monoclinic PdAu [P2/m] / DFT-PBEsol / lattice constant a: 4.860 Å / lattice constant b: 2.817 Å / lattice constant c: 6.898 Å / density: 16.00 g/cm³ / mean distance to the nearest neighbour: 2.788 Å / β of the conventional cell: 90.10 °
trigonal TiSi₅C₆ [P3m1], antimony-for-titanium substitution, 1 in 4 / DFT-PBE / lattice constant a: 3.140 Å / lattice constant c: 15.60 Å / mean distance from the doped site to its 4 nearest neighbours: 2.089 Å / change in volume per atom: 0.898 %
α-GeTe [R3m] / DFT-PBEsol / lattice constant a: 4.163 Å / lattice constant c: 10.41 Å / density: 6.382 g/cm³ / mean distance to the nearest neighbour: 2.839 Å / mean distance from Ge to its 6 nearest neighbours: 2.970 Å; vs experiment: a = 4.163 Å (powder X-ray diffraction), density 6.17 g/cm³ (single crystal, 298 K)
rhombohedral ordered In₀.₂Ga₀.₄Al₀.₄Sb [R3m], germanium-for-antimony substitution (next to 4 Ga), 6.67% Ge / DFT-PBE / lattice constant a: 4.434 Å / lattice constant c: 54.29 Å / mean distance from the doped site to its 4 nearest neighbours: 2.515 Å / change in volume per atom: -1.769 %
rhombohedral ordered Mg₀.₄Zn₀.₆O [R3m], arsenic-for-oxygen substitution (site 3 of 5), 1 in 20 / DFT-PBE / lattice constant a: 3.290 Å / lattice constant c: 40.69 Å / mean distance from the doped site to its 4 nearest neighbours: 2.318 Å / change in volume per atom: 3.562 %
monoclinic Na₂ZnHfO₄ [C2/m], lanthanum-for-hafnium substitution, 16.7% La / DFT-PBEsol / lattice constant a: 10.98 Å / lattice constant b: 3.176 Å / lattice constant c: 5.489 Å / mean distance from the doped site to its 6 nearest neighbours: 2.342 Å / change in volume per atom: 2.721 %
monoclinic TaNbC [C2/m], phosphorus-for-carbon substitution, under +1.5% of biaxial strain in the (11-20) plane, 1 in 8 / DFT-PBE / lattice constant a: 5.505 Å / lattice constant b: 3.155 Å / lattice constant c: 10.09 Å / mean distance from the doped site to its 6 nearest neighbours: 2.345 Å / change in volume per atom: 1.650 %
NiAs-type ScTe [P6₃/mmc], sulfur-for-tellurium substitution, under +1% of biaxial strain in the (0001) plane, 5.56% S / DFT-PBEsol / lattice constant a: 4.083 Å / lattice constant c: 6.784 Å / mean distance from the doped site to its 6 nearest neighbours: 2.659 Å / change in volume per atom: -1.115 %
PtPd, slab model of the (100) surface, about 9 Å thick ({111} on the underlying cubic axes) / DFT-PBE / lattice constant a: 2.790 Å / lattice constant b: 4.847 Å / mean distance to the nearest neighbour: 2.762 Å / height between the outermost atoms: 6.911 Å
trigonal Cd₂ZnO₃ [P3̄m1] / DFT-PBEsol / lattice constant a: 3.210 Å / lattice constant c: 7.969 Å / density: 7.896 g/cm³ / mean distance to the nearest neighbour: 2.252 Å / mean distance from Cd to its 6 nearest neighbours: 2.336 Å
trigonal ordered In₀.₇₅Ga₀.₂₅Se [P3m1], germanium-for-indium substitution (site 2 of 3), 8.33% Ge / PBE+D3(BJ) / lattice constant a: 3.955 Å / lattice constant c: 16.55 Å / mean distance from the doped site to its 4 nearest neighbours: 2.562 Å / change in volume per atom: 0.039 %
orthorhombic ordered In₀.₅Ga₀.₅As [Amm2] / DFT-r2SCAN / lattice constant a: 4.157 Å / lattice constant b: 16.65 Å / lattice constant c: 11.79 Å